At the G0W0 with spin-orbit coupling level, PbLa2Te4 (I-42d) shows a theoretical E_gap of 1.5 eV.
In the lab, CdZn3Se4 (alloy, F-43m) shows a band gap of 2.46 eV (film, 15 K, photoluminescence). According to r2SCAN, CdZn3Se4 (I-42m, #121) has a theoretical E_gap of 1.6 eV.
According to r2SCAN, ScTi16Fe15 (Fm-3m, #225) has a theoretical E_gap of 0.0 eV.
At the HSEsol level, MgCd7O8 (Cm) shows a theoretical E_gap of 1.4 eV.
At the r2SCAN+rVV10 level, NaVO2F2 (P21, #4) shows a theoretical E_gap of 2.6 eV.
At the HSE06 level, CsRuS2 (C2/c, #15) shows a theoretical E_gap of 1.1 eV.
According to r2SCAN+rVV10, BiRuTe (P21/c, #14) has a theoretical E_gap of 0.5 eV.
According to DD-r2SCANH with spin-orbit coupling, Mg3In2Se6 (R-3m, #166) has a theoretical E_gap of 1.9 eV.
At the HSE06 level, K2S2 (P-62m) shows a theoretical E_gap of 2.6 eV.
At the HSE06 level, SrCaSn (Pnma, #62) shows a theoretical E_gap of 0.6 eV.
According to HSEsol, In2GeTe4 (I-4, #82) (treated as non-magnetic) has a theoretical E_gap of 0.9 eV.
At the DD-r2SCANH with spin-orbit coupling level, strontium cerium oxide (SrCeO3) (R-3, #148) shows a theoretical E_gap of 4.9 eV.
At the r2SCANh level, Mg16Sn16BiP31 (C2, #5) shows a theoretical E_gap of 2.0 eV.
At the r2SCAN level, double perovskite barium magnesium tungstate shows a theoretical E_gap of 3.3 eV.
At the HSE06 level, Ag2SiTe2S (Cmc21, #36) shows a theoretical E_gap of 1.3 eV.
According to HSE06, CsCOF3 (P21/c) has a theoretical E_gap of 8.3 eV.
At the G0W0 with spin-orbit coupling level, Li2Pb2S3 (P-3m1) shows a theoretical E_gap of 1.6 eV.
In the lab, BiTaO4 (P-1) shows a band gap of 3.06 eV (powder, UV-vis diffuse reflectance). At the an optimally tuned hybrid with spin-orbit coupling level, BiTaO4 (P-1) shows a theoretical E_gap of 4.1 eV.
Experiment gives ZnMoO4 (P-1) an optical gap of 3.96 eV (roughly, as the cut-off of a 2 mm thickness, at an unstated temperature, by optical transmission, on a single crystal). At the HSE06 level, zinc molybdenum oxide (ZnMoO4) (P-1, #2) shows a theoretical E_gap of 5.3 eV.
According to GW (G0W0 from r2SCAN), MgZn2S3 (Cmc21, #36) (start: r²SCAN) has a theoretical E_gap of 4.3 eV.
Experiment gives BaZrO3 (Pm-3m) a band gap of 5.0 eV (perovskite, powder, optical spectroscopy). According to r2SCAN+rVV10, cubic BaZrO3 (Pm-3m) has a theoretical E_gap of 3.7 eV.
According to HSE06, Sr2La2O5 (C2/c) has a theoretical E_gap of 4.5 eV.
According to r2SCAN+rVV10, Bi2Sn2S5 (Pnma) has a theoretical E_gap of 1.0 eV.
According to HSE06, RbHfF5 (Cmce, #64) has a theoretical E_gap of 9.1 eV.
According to r2SCAN+rVV10, CsBiMgSe3 (P21/m, #11) has a theoretical E_gap of 1.9 eV.
At the r2SCAN level, chalcopyrite BeSnP2 shows a theoretical E_gap of 1.2 eV.
According to r2SCANh, Zn16ZrSi7O32 (I-4, #82) has a theoretical E_gap of 4.3 eV.
At the HSE06 level, MgCdSe2 (I-42d, #122) shows a theoretical E_gap of 2.6 eV.
At the HSE06 level, SnSi2O6 (C2/c) shows a theoretical E_gap of 5.2 eV.
At the r2SCAN level, Ce2Nd2O7 (Fd-3m, #227) (remark: 4f levels left out) shows a theoretical E_gap of 2.4 eV.
At the r2SCAN+rVV10 level, Y5BS4 (I4/m) shows a theoretical E_gap of 0.0 eV.
According to r2SCAN, ZrFe3Si2 (C2/m, #12) has a theoretical E_gap of 0.0 eV.